Ta2TiWC2 (No. 156) was studied in HSE06 hybrid DFT (remark: doubtful: it includes the strain energy of another functional's geometry), where its enthalpy of formation equals -0.6 eV per atom.
Within MACE-MPA-0 (machine-learned potential), ordered K0.5Rb1.5In2PbSn (No. 107) is found to have a Voigt–Reuss–Hill shear modulus of 7.26 GPa, a VRH Young's modulus of 18.45 GPa, a maximum zone-centre phonon frequency ω_max of the modelled cell of 110.0 1/cm, a mixing energy relative to Rb2In2PbSn and K2In2PbSn in the P4mm structure of 1.637 meV atom⁻¹, a ν (Hill average) of 0.272 and an isotropic aggregate VP of 2.115 km/s.
Within HISS, ordered Mg0.25Hg0.5Zn0.25Te (No. 160) is found to have an average electron effective mass of 0.08 m_0.
AuCd-type NbPt was studied in mBEEF, where its atomic volume equals 16 A^3/atom.
Within HSE06 hybrid DFT, NbPt2Ni (I-4m2) is found to have an enthalpy of formation of -0.6 eV per atom.
Within r2SCAN+D3(BJ), CuNCO (No. 11) is found to have a calculated minimum direct energy gap of 3.185 eV.
Within HSEsol, Zn4SnS5 (No. 139) is found to have a calculated energy gap of 0.0 eV.
LaRhGe (No. 109) was studied in DFT (PBEsol), where its B0 equals 106 GPa.
Y2NiAg (No. 38) was studied in r2SCAN+rVV10, where its atomic volume equals 22 A^3/atom.
Within HSE06 hybrid DFT, TlIn4Br5 (No. 71) is found to have an atomic volume of 38 A^3/atom.
Within r2SCAN meta-GGA, ordered VGe0.5Si1.5 (No. 38) (same cell size and shape as W2GeSi3) is found to have a density of states within about 0.2 eV of the Fermi energy of 0.428 states/eV per atom, an unscreened plasma energy averaged over polarisation directions of 4.722 eV and a direction-averaged ρλ of 12.22 10⁻¹⁶ Ω m².
Within r2SCAN meta-GGA, Mo3In (No. 123) is found to have a density of states within about 0.2 eV of the Fermi energy of 0.609 states/eV per atom and a ⟨vF⟩ of 3.403 10⁵ m/s.
SrCaAg2Ga2 (P-3m1) was studied in HSE06 hybrid DFT, where its enthalpy of formation equals -0.4 eV per atom.
Within r2SCAN meta-GGA, SrCaIr2Fe2Si4 (C222) (on the lattice of SrCaIr2Fe2Ge4) is found to have a calculated energy gap of 0.0 eV.
Within HSE06+D3(BJ), TaSe2 (No. 166) is found to have an atomic volume of 21 A^3/atom. Measurements on TaSe2 (P63/mmc) find a volume of 21.67 Å³/atom (diffraction).
LiGePSe (No. 160) was studied in OFR2, where its atomic volume equals 21 A^3/atom.
TaAg2 (No. 63) was studied in optPBE-vdW, where its density of states within about 0.2 eV of the Fermi energy equals 0.675 states/eV per atom.
Within DFT (PBEsol), Ga2Al2N3P (No. 156) (+1.6% [1-100] uniaxial strain) (remark: doubtful) is found to have an electron-phonon resistivity at 300 K of 32 uOhm cm.
Within HSE06 hybrid DFT, NaLiAg2HfS4 (No. 111) (+2% biaxial strain in (001), no Poisson relaxation) is found to have a calculated energy gap of 2.8 eV.
Sn2GeSiO8 (Imm2) was studied in mBEEF, where its calculated minimum direct energy gap equals 2.351 eV.
MgTiAu4 (No. 65) was studied in rMS-RPBEl, where its calculated energy gap equals 0.0 eV.
Within MS-B86bl, CuCo2Al3 (No. 123) (same cell size and shape as AgCo2Al3) is found to have a density of states within about 0.2 eV of the Fermi energy of 0.411 states/eV per atom.
ordered Sn0.5Ge0.5Se0.5Te0.5 (No. 26) was studied in LDA (VWN), where its calculated energy gap equals 0.6 eV.
Within r2SCANh, KGaSe2 (C2/c) (+1.6% biaxial strain in the (001) plane) is found to have a calculated minimum direct energy gap of 3.530 eV.
Within MEAM (force field), Mn3FeNi2 (P4/mmm) (-3% biaxial strain in the (110) plane) is found to have a softest optical mode frequency at q = 0 (negative if unstable) of 125.0 1/cm.
Within r2SCAN meta-GGA, AcCuSeO6 (P312) (remark: doubtful: two programs disagree under PBEsol) is found to have a calculated energy gap of 1.0 eV.
Within PET-OMat-S (machine-learned potential), Mo2RhAg (No. 47) is found to have a Voigt–Reuss–Hill shear modulus of 88.55 GPa, a VRH Young's modulus of 229.9 GPa, a ν (Hill average) of 0.298, an isotropic aggregate VP of 5.358 km/s, a shear sound speed (polycrystalline) of 2.872 km/s and a Debye temperature (elastic) of 382.4 K.
RaMgPH (No. 156) ((0001) biaxial strain, ε = +0.5%) was studied in DFT (PBEsol) (remark: without LO-TO splitting), where its maximum zone-center phonon frequency (no LO-TO splitting) equals 928 1/cm.
Ta2Ru3VN6 (No. 187) was studied in DFT-LDA (remark: doubtful: it includes the strain energy of another functional's geometry), where its enthalpy of formation equals -0.3 eV per atom.
ZnNbF6 (No. 149) (at a pressure of 10 GPa) was studied in r2SCAN meta-GGA, where its density of states within about 0.2 eV of the Fermi energy equals 1.263 states/eV per atom.
WPdNi2 (No. 119) was studied in MACE-MPA-0 (machine-learned potential) (remark: without LO-TO splitting), where its maximum zone-center phonon frequency (no LO-TO splitting) equals 232 1/cm.
LaNi2Si2 (I4/mmm) (on the lattice of ScNi2Si2) was studied in DFT (PBEsol), where its mean NN distance equals 2.364 Å and its mean bond length between the La site and its 16 nearest neighbours equals 2.983 Å.